Computed values

Calculations on Mn substituting for Si in orthorhombic BeSiN2 (Pna21) (1 in 8) with DFT (PBEsol) (remark: doubtful: the cell isn't fully relaxed) yield a total spin moment m$_s$ of the cell of 3 μB and a maximum local spin moment of 2.330 μB.

Calculations on Co3 Sn4 (R-3m) with PET-OMat-S (machine-learned potential) yield a c$_{44}$ of 61.91 GPa, a polycrystalline Poisson's ratio ν (Hill average) of 0.332, a v$_L$ (polycrystal) of 4.145 km s⁻¹, a polycrystalline transverse sound velocity of 2.079 km s⁻¹ and a θ$_D$ from the mean sound velocity of 262.4 K.

Calculations on Tl substituting for Sn in Na2SnBr4 (Cmmm) (1 in 4) with SCAN+rVV10 yield a total spin moment m$_s$ of the cell of 1 μB and a maximum local spin moment of 0.290 μB.

With DFT-LDA, we obtain for the (100) surface of In2GaTe3 (C2/m) (6.4 Å film) a D(E) averaged from about 0.2 eV below to about 0.2 eV above E$_F$ of 0.436 states/eV per atom.

With DFT (PBEsol), we obtain for Al$_{Si}$ (6-fold site) in Sc3 Si5 (P31m) (1 in every 15 substituted) a D(E) averaged from about 0.4 eV below to about 0.4 eV above E$_F$ of 0.344 states/eV per atom.

Experimentally, CdO (Fm-3m) has a band gap of 0.8 eV. Calculations on cadmium oxide (R3m) with HSE06 hybrid DFT yield a computed maximum bandgap in the neighbourhood of the Fermi energy of 1.065 eV and a computed HOMO-LUMO gap of 1.065 eV.

Calculations on neutral V$_{In}$ in In1 Nb1 Ta1 (I4mm) (27-atom cell, chemical potentials of the pure elements) with r2SCAN meta-GGA yield a formation enthalpy of 3.3 eV.

Calculations on a (100)-oriented As1 Mn2 P1 surface (Pmn2$_1$) (9.7 Å slab) with DFT-LDA yield an electron work function of 4.5 eV.

With r2SCAN meta-GGA, we obtain for Mg2LaAu4Zn (R-3m) a ΔE$_f$ of -0.6 eV atom⁻¹.

With HSE06 hybrid DFT, we obtain for a (100)-oriented Ge1 O6 Sc1 Ta1 surface (P4$_2$nm) (7.0 Å slab) a computed band gap of 4.5 eV.

With r²SCAN+D3(BJ)+SOC, we obtain for a (110)-oriented Ge1 Si3 Ti2 surface (Pmm2) (4.5 Å slab) an E$_{surf}$ of 1.6 J/m².

Calculations on a (100)-oriented As4 Cd2 Ge1 Sn1 surface (I-42m) (14.7 Å slab) with r2SCAN meta-GGA yield an E$_{surf}$ of 0.7 J/m².